Calculated properties

Calculations on rhombohedral InKS2 [R-3m] with r2SCAN yield a calculated Kane energy at the minimum direct band gap of 0.00 eV and a calculated absorption onset relative to the band gap of 0.34 eV.
Calculations on hexagonal SnNaP [P63mc] with DD-r²SCANH with spin-orbit coupling yield a calculated VBM–CBM gap of 1.28 eV. Experiment gives it an optical gap of 0.95 eV (from a Tauc plot for an indirect gap, at an unstated temperature, by diffuse reflectance).
With r²SCAN, averaged at 300 K, we obtain for CdCN2 [R3m] a ⟨mh*⟩ of 1.41 m0.
With a calculation of effective masses (r²SCAN on HSE06's structure, without spin-orbit coupling), we obtain for LiCuSnSe3 [Cm] a lowest hole effective mass in any crystal direction of 0.29 m0, a hole effective mass in the heaviest direction of 18.81 m0, an energy separation to the next band at the valence band maximum of 0.70 eV, a smallest vertical gap to the next band up among states near the conduction band edge of 2.08 eV, a smallest energy separation to the next band among states near the valence band maximum of 0.21 eV and a direction-averaged effective mass of electrons or holes, whichever is heavier (r2SCAN) of 0.76 m0.